With DFT-PBEsol, we obtain for Sn₂GeSiO₆ [#146] a density of 5.076 g/cm³, a mean distance to the nearest neighbour of 1.877 Å, a lattice constant a of 4.855 Å, a lattice constant c of 20.87 Å and a mean distance from the Sn site to its 6 nearest neighbours of 2.709 Å. With DFT-r2SCAN, we obtain for wurtzite boron phosphide [#186] a density of 2.981 g/cm³, a mean distance to the nearest neighbour of 1.957 Å, a lattice constant a of 3.188 Å, a lattice constant c of 5.290 Å and a mean distance from the B site to its 4 nearest neighbours of 1.963 Å. When BP (cubic, F-43m) is measured, the density is 2.9 g/cm³ (298 K). Calculations on MoNi₂Sn [#225] (+1.5% equibiaxial strain in (001)) with DFT-PBEsol yield a density of 9.963 g/cm³, a mean distance to the nearest neighbour of 2.621 Å, a shortest distance from Ni to its first shell of neighbours of 2.621 Å, a longest distance from Ni to its first shell of neighbours of 2.621 Å and a strain normal to the (001) plane of -3.075 %. With DFT-PBE, we obtain for SnSi₂O₆ [#21] a density of 3.018 g/cm³, a mean distance to the nearest neighbour of 1.661 Å, a lattice constant a of 5.239 Å, a lattice constant b of 9.622 Å, a lattice constant c of 5.913 Å and a mean distance from the Sn site to its 4 nearest neighbours of 1.944 Å. Calculations on Na3Ta2NbO9 [P-3m1] with DFT-PBE yield a density of 5.871 g/cm³, a mean distance to the nearest neighbour of 2.152 Å, a lattice constant a of 5.626 Å, a lattice constant c of 6.890 Å and a mean distance from the Na site to its 12 nearest neighbours of 2.813 Å. With DFT-PBE, we obtain for AuAgZn₆ [#166] a density of 9.279 g/cm³, a mean distance to the nearest neighbour of 2.707 Å, a lattice constant a of 4.448 Å, a lattice constant c of 21.84 Å and a mean distance from the Zn site to its first shell of neighbours of 2.773 Å. With DFT-PBEsol, we obtain for NaCuH₂S₂ [#5] a density of 2.262 g/cm³, a mean distance to the nearest neighbour of 1.733 Å, a lattice constant a of 8.604 Å, a lattice constant b of 6.577 Å, a lattice constant c of 4.326 Å and a β of the conventional cell of 113.7 °. With PBE+D3(BJ), we obtain for δ-gallium selenide a density of 5.045 g/cm³, a mean distance to the nearest neighbour of 2.460 Å, a lattice constant a of 3.772 Å, a lattice constant c of 31.79 Å and a shortest distance from Ga to another atom of 2.444 Å. Experimentally, it has a = 3.755, c = 31.99 Å (δ, single crystal, X-ray diffraction). Experimentally, GaSe (hexagonal, P63/mmc) has a density of 5.03 g/cm³. Calculations on Rb2Pd3Te4 [Fddd] with DFT-PBE yield a density of 5.552 g/cm³, a mean distance to the nearest neighbour of 2.940 Å, a lattice constant a of 6.910 Å, a lattice constant b of 11.99 Å, a lattice constant c of 28.91 Å and a mean distance from the Te site to its 3 nearest neighbours of 2.651 Å. With DFT-PBEsol, we obtain for hafnium silicate [#36] a density of 3.252 g/cm³, a mean distance to the nearest neighbour of 1.676 Å, a lattice constant a of 5.807 Å, a lattice constant b of 10.06 Å, a lattice constant c of 9.459 Å and a mean distance from the Hf site to its 4 nearest neighbours of 1.928 Å. In experiments on HfSiO4 (tetragonal, I41/amd), the density is 7 g/cm³ (298 K). With rev-vdW-DF2, we obtain for tin monosulfide [#64] a density of 4.970 g/cm³, a mean distance to the nearest neighbour of 2.635 Å, a lattice constant a of 5.797 Å, a lattice constant b of 5.883 Å, a lattice constant c of 11.82 Å and a mean distance from the S site to its 4 nearest neighbours of 2.797 Å. In the lab, SnS (herzenbergite, Pnma) shows a density of 5.197 g/cm³ (calculated from X-ray cell). Calculations on gamma-nickel with DFT-r2SCAN yield a density of 9.252 g/cm³, a mean distance to the nearest neighbour of 2.461 Å, a lattice constant a of 3.480 Å and a mean distance from the Ni site to its 12 nearest neighbours of 2.461 Å. When Ni (Fm-3m) is measured, the density is 8.9 g/cm³ (fcc, 298 K) and a = 3.54 Å (fcc, X-ray diffraction). With PBE+D3(BJ), we obtain for gallium(II) sulfide [#166] a density of 3.930 g/cm³, a mean distance to the nearest neighbour of 2.343 Å, a lattice constant a of 3.597 Å, a lattice constant c of 23.03 Å and a shortest distance from Ga to another atom of 2.343 Å. When it is measured, a = 3.605, c = 23.45 Å (3-layer polytype, powder X-ray diffraction). When GaS (P63/mmc) is measured, the density is 3.86 g/cm³ (298 K). With DFT-PBEsol, we obtain for TiPd2Cd [P4/mmm] a density of 9.617 g/cm³, a mean distance to the nearest neighbour of 2.705 Å, a lattice constant a of 3.131 Å, a lattice constant c of 6.572 Å and a mean distance from the Cd site to its 10 nearest neighbours of 2.926 Å. With DFT-PBE, we obtain for BaSrHf₂O₆ [#123] a density of 7.772 g/cm³, a mean distance to the nearest neighbour of 2.247 Å, a lattice constant a of 4.168 Å, a lattice constant c of 8.336 Å and a mean distance from the Hf site to its 6 nearest neighbours of 2.084 Å. With DFT-r2SCAN, we obtain for In₂AlSb₃ [#44] a density of 5.191 g/cm³, a mean distance to the nearest neighbour of 2.729 Å, a lattice constant a of 4.545 Å, a lattice constant b of 13.62 Å, a lattice constant c of 6.425 Å and a mean distance from the Sb site to its 4 nearest neighbours of 2.784 Å.